First-principles data

Compound & Symmetry & Case & Method & Result & measured \\
\hline
strontium iron tungstate & I4, no. 79 & - & r²SCAN+U & max. atomic moment 3.84 μB; J$_s$ 0.00 T; E(lowest non-FM order) − E(FM) -61 meV per magnetic atom & Sr2FeWO6 (P21/c): ordered moment 3.86 μB (for Fe, 10 K, neutron powder diffraction) \\
Ni2In-type MnNiGe & - & - & DFT (r2SCAN) & net magnetic moment μ 0.00 Bohr magnetons per atom & - \\
lanthanum aluminum germanide & P4$_2$mc, no. 105 & - & DFT (r2SCAN) & net magnetic moment μ 0.00 Bohr magnetons per atom & - \\
Ba$_3$GaS$_4$Cl & Pnma, no. 62 & - & DFT (r2SCAN) & electronic contribution to the dielectric constant from r2SCAN 4.51 & - \\
Na$_4$NiO$_4$ & P4$_2$/nmc, no. 137 & - & DFT (r2SCAN) & density 2.59 g/cm^3; formation energy ΔE$_{cp}$ relative to the most competing phases 126 meV/atom; cohesive energy (E$_{coh}$) 3.50 eV per atom & - \\
Rb$_2$PdSb$_2$ & Cmcm, no. 63 & - & r²SCAN+rVV10 & ΔH$_f$ -0.57 eV per atom & - \\
Cs$_2$TlTaS$_4$ & Aem2, no. 39 & - & r²SCAN+rVV10 & theoretical smallest valence-to-conduction band separation at the same k-point 3.02 eV & - \\
tetragonal V$_2$O(PO$_4$) & - & - & r²SCAN+U & cell volume per atom 11.3 A^3/atom & - \\
Cs$_3$Ag$_2$O$_4$ & Cmcm, no. 63 & - & r²SCAN+rVV10 & cell volume per atom 22.1 A^3/atom & - \\
AcCmO3 & Pnma & - & DFT (r2SCAN) & max. atomic moment 6.35 μB; J$_s$ 0.00 T; E(lowest non-FM order) − E(FM) -10 meV per magnetic atom & - \\
Dy$_3$S$_3$I$_2$Br & C2/m, no. 12 & - & DFT-PBE & cell volume per atom 33.8 A^3/atom & - \\
Mn6Ir2N & I4/mmm & - & DFT (r2SCAN) & max. atomic moment 3.17 μB; J$_s$ 0.00 T; absolute DOS spin polarization at E$_F$ 0.0 %; E(lowest non-FM order) − E(FM) -345 meV per magnetic atom & - \\
KIr$_4$B$_4$ & P4$_2$/n, no. 86 & - & DFT (r2SCAN) & ΔH$_f$ -0.30 eV per atom & - \\
sodium gadolinium fluoride & I4$_1$/a, no. 88 & - & DFT-PBE & density 4.93 g/cm^3; formation energy ΔE$_{cp}$ relative to the most competing phases -38 meV/atom; cohesive energy (E$_{coh}$) 5.21 eV per atom & - \\
Ti$_3$SbN & Pm-3m, no. 221 & - & DFT (r2SCAN) & cell volume per atom 14.8 A^3/atom & - \\
Mn$_2$GeIrO$_6$ & R3, no. 146 & - & r²SCAN+U & cell volume per atom 10.8 A^3/atom & - \\
ZnMn$_2$O$_3$ & P-3m1, no. 164 & - & hybrid DFT (HSE06) & theoretical E$_g$ 2.41 eV & - \\
KCoH$_8$ & I-4m2, no. 119 & - & DFT (r2SCAN) & net magnetic moment μ 0.00 Bohr magnetons per atom & - \\
ZnMnO2 & Pna21 & - & PBE+U & net magnetic moment μ 0.00 Bohr magnetons per atom & - \\
CdMn2O3 & Cmc21 & - & r²SCAN+U & max. atomic moment 4.01 μB; J$_s$ 0.00 T; E(lowest non-FM order) − E(FM) -76 meV per magnetic atom & - \\
Cs2MnVF6 & Fm-3m & - & DFT (r2SCAN) & theoretical smallest valence-to-conduction band separation at the same k-point 2.50 eV & - \\
Na$_5$Co$_3$Mn$_2$O$_{10}$ & C2/m, no. 12 & - & DFT (r2SCAN) & cell volume per atom 10.0 A^3/atom & - \\
Na$_3$La$_3$Mo$_{20}$S$_{46}$ & P1, no. 1 & compare: mixture & RPBE & volume calculated with the RPBE functional 26.08 A^3/atom; ΔE$_f$ (RPBE) -0.955 eV per atom & - \\
tellurium trioxide & R-3c, no. 167 & - & r²SCANh & ΔH$_f$ -0.92 eV per atom & formation enthalpy -348 kJ/mol, or -0.902 eV/atom (298 K) \\